DFT results

Q: What does HSE06 hybrid DFT give for TiCs2PCl (P-6m2)?
A: The maximum site-projected spin moment is 1.309 μ_B.

Q: What does DFT (PBEsol) give for HfV3O8 (Pm)?
A: The calculated band gap E_g is 0.0 eV.

Task: estimate the rev-vdW-DF2 result for L12 Pd3Sn (Pm-3m) (+1% uniaxial strain along [111], other dimensions held) (remark: without LO-TO splitting).
Answer: ω_max(Γ) 197 cm⁻¹

Task: estimate the PBEsol+D3 result for chalcopyrite GaAgSe2 (I-42d) (remark: doubtful: the gap is so narrow that the bands may be inverted).
Answer: electron band mass 0.04 m_e

Task: estimate the WC result for GaKSiO4 (P63) (remark: doubtful: it includes the strain energy of another functional's geometry).
Answer: E_f -2.4 eV atom⁻¹

Q: What does DFT (PBEsol) give for Pd3Mg2O8 (P63mc) (+2.25% shear, axes [1-100] and [0001]) (remark: doubtful: the k-points may have missed a band edge, or a crossing of bands)?
A: The directionally averaged hole effective mass (harmonic mean) is 4.076 m_e.

Task: estimate the SevenNet-0 (machine-learned potential) result for Ni2PtFe (P2/m).
Answer: volume 12 Å^3/atom

Task: estimate the DFT (PBE) result for TiSr2N2Br2 (I4/mmm) (P = 5 GPa).
Answer: volume 19 Å^3/atom

Task: estimate the PBE+U result for CuPd8Nb2Gd (I4/mmm).
Answer: calculated band gap on the k-point mesh, which may exceed the true gap (0 if below 0.1 eV) 0.00 eV

Q: What does DFT (PBE) give for AlIrTi (P3m1)?
A: The volume is 15 Å^3/atom.

Task: estimate the PBE+D3(BJ) result for ZnSe (P63/mmc).
Answer: volume 19 Å^3/atom
In experiments on ZnSe (F-43m), the volume is 22.55 Å³/atom (diffraction).

Task: estimate the DFT (PBE) result for GeZr2O6 (C222).
Answer: electron band mass 0.70 m_e